First-principles data

crystal & space group & system & functional & remark & V/N [Å3/atom] & measured \\
\hline
CrTi$_5$ & P$\bar{1}$ & - & SevenNet-l3i5 (machine-learned potential) & - & 16.2 & - \\
MoNb$_3$ & P4/mmm & - & HSE06 & - & 17.1 & - \\
AlGa$_2$In$_3$P$_6$ & P$\bar{4}$m2 & - & GFN1-xTB (tight binding) & - & 23.9 & - \\
Ta$_2$ZrC$_2$ & Immm & - & HSEsol & - & 13.6 & - \\
Al$_3$Cu$_3$IrNi$_2$Hf$_3$ & Imm2 & - & PBEsol & - & 14.4 & - \\
CuRhAgSi & F$\bar{4}$3m & - & LDA & - & 13.0 & - \\
YP5 & P21/m & +0.8% uniaxial strain along [010] & HSE06 & - & 20.3 & - \\
Sn4SSeTe2 & R-3m & at 1.5 GPa & PBEsol & - & 27.1 & - \\
PbSn$_5$C$_4$Ge$_2$ & P1 & - & HSE06 & - & 19.9 & - \\
Ag$_2$RhCoTe$_8$ & C2/m & - & SevenNet-0 (machine-learned potential) & - & 26.9 & - \\
SiSeS & I212121 & - & r2SCAN & - & 24.4 & - \\
Hg3MoN4 & Pmn21 & - & HISS & - & 15.5 & - \\
SnNi & P6$_3$/mmc & +1.5% uniaxial strain along [0001] & r2SCAN & - & 17.1 & unstrained SnNi (P63/mmc): volume 18.18 Å³/atom (diffraction) \\
HfLiNO & P$\bar{6}$m2 & - & r2SCAN & - & 11.8 & - \\
ordered Ge$_{0.1}$Sn$_{0.9}$ & R3m & +1.5% biaxial strain in the (0001) plane & SevenNet-l3i5 (machine-learned potential) & - & 35.4 & - \\
Y$_2$Ba$_2$O$_5$ & C2/m & - & r2SCAN & - & 17.4 & - \\
Cu2HgSiSe3S & Cm & - & GAM & - & 23.8 & - \\
YMn2SiP & I4mm & - & HSE06 & doubtful & 16.8 & - \\
Sn$_2$CaO$_5$ & Cmcm & - & rigid-ion Morse (force field) & - & 14.2 & - \\
ordered Mg$_{0.75}$Zn$_{0.25}$O & Pmm2 & - & WC & - & 11.3 & - \\
Al$_3$Ru$_4$Mo & P4/mmm & - & HSE06 & - & 13.5 & - \\
TaVCSi & P-3m1 & - & rMS-RPBEl & - & 12.5 & - \\
RuNb$_3$ & Fm$\bar{3}$m & at 5 GPa & PBEsol & - & 15.9 & - \\
GaAgCa$_2$ & P4/mmm & - & MS0 & - & 25.1 & - \\
ordered LaYP$_{0.5}$Sb$_{0.5}$Bi & P2/m & -2.4% biaxial strain in the (100) plane & HSE06 & - & 30.4 & - \\
Cu$_4$CdCaO$_6$ & Pmm2 & +3% biaxial strain in the (100) plane & HSE12s & - & 12.5 & - \\
tetragonal MgCuO2 & P4/mmm, tetragonal & - & PBEsol & - & 10.0 & - \\
SnHgCuNaSe$_4$ & I$\bar{4}$ & +2.4% biaxial strain in the (110) plane & HSE06 & - & 28.5 & - \\
FeCu4S4 & I-42m & at 1.5 GPa & r2SCAN+rVV10 & - & 16.2 & - \\
Cd$_2$PbRb$_2$Se$_4$ & C2/m & +3% uniaxial strain along [010] & r2SCAN & - & 32.0 & - \\
PdSnS2 & R-3m & - & r2SCAN & - & 18.7 & - \\
W$_5$Nb$_2$ & R$\bar{3}$m & - & r2SCAN+SOC & - & 16.4 & - \\